Calculated properties

| crystal | space group | case | observed | method | remark | result |
|---|---|---|---|---|---|---|
| zinc-blende GaAs | F-43m | +2.4% uniaxial strain along [110] | unstrained GaAs (F-43m): volume 22.59 Å³/atom (diffraction) | PET-OMAD-S (machine-learned potential) | - | volume per atom 23.0 Å³ per atom |
| rock-salt strontium telluride | No. 225 | (110) plane strained biaxially by +1.2% | - | GLLB-SC | - | directionally averaged hole effective mass (harmonic mean) 0.419 m_e |
| niobium arsenide | No. 109 | - | highest zone-centre phonon 268.2 cm⁻¹ (non-centrosymmetric body-centred tetragonal (NbAs type), single crystal, 300 K, polarized micro-Raman) | PBEsol | without LO-TO splitting | highest phonon wavenumber at q = 0 (without LO–TO splitting) 273 cm⁻¹ |
| ordered Sn0.25Si0.75 | No. 156 | lattice fixed to that of GeSi3 | - | r2SCAN | - | ⟨dNN⟩ 2.325 Å; average distance from the Sn site to its 4 nearest neighbors 2.451 Å |
| TaHf3B8 | No. 191 | - | - | PBEsol | - | heat of formation -1.01 eV per atom |
| VTaN2 | No. 187 | - | - | PET-OMAD-S (machine-learned potential) | - | volume per atom 9.6 Å³ per atom |
| omega-phase titanium | - | - | shear modulus 60 GPa (polycrystal, resonant ultrasound), Young's modulus 152 GPa (polycrystal, resonant ultrasound); Ti (P63/mmc): Poisson's ratio 0.321 (293 K), longitudinal speed of sound 6.07 km/s (polycrystal, 295 K); Ti (phase not stated): transverse speed of sound 3125 m/s (polycrystal, 293 K, isotropic, unbounded solid) | PET-OMAD-S (machine-learned potential) | - | shear modulus (VRH average) 51.67 GPa; Young's modulus (Voigt–Reuss–Hill average) 132.6 GPa; total energy relative to the hexagonal close-packed (A3) phase -19.96 meV/atom; Poisson's ratio (Voigt–Reuss–Hill average) 0.283; isotropic aggregate VP 5.947 km s⁻¹; polycrystalline transverse sound velocity 3.270 km s⁻¹ |
| rock-salt hafnium mononitride | - | - | volume 11.53 Å³/atom (diffraction) | PBE | - | volume per atom 11.7 Å³ per atom |
| W2Nb | No. 164 | - | - | PBEsol | without LO-TO splitting | highest phonon wavenumber at q = 0 (without LO–TO splitting) 240 cm⁻¹ |
| rock-salt SrS | Fm-3m | - | - | PBEsol | - | conduction-band effective mass 0.40 m_e |
| ordered ZnTe0.75S0.25 | No. 215 | - | - | PBEsol | - | orientation-averaged phonon thermal conductivity at 300 K 9.480 W/m·K; mean phonon thermal conductivity κph at 300 K, excluding phonon-isotope scattering 9.800 W/m·K |
| hexagonal palladium monotelluride | - | - | - | PBEsol | - | N(E) within ~0.2 eV of EF 0.488 states/eV per atom; average Fermi velocity 6.029 10⁵ m/s; direction-averaged Drude plasma frequency 5.969 eV; bare in-plane plasma frequency ωp,ab 5.438 eV; intraband plasma energy for polarisation parallel to the c axis 6.909 eV; ρ0λ averaged over transport directions 9.357 10⁻¹⁶ Ω m² |